According to rev-vdW-DF2, a Nb(Ta)^{×} center in ordered Ta0.5Nb0.5Mo3 in #123 (32-atom cell) has a near-Fermi-level density of states (DOS, window half-width ≈ 0.4 eV) of 0.539 states/eV per atom.

At the HISS level, rutile-type IrO2 shows a volume of 10.3 Å³/atom. When IrO2 (P42/mnm) is measured, the volume is 10.68 Å³/atom (diffraction).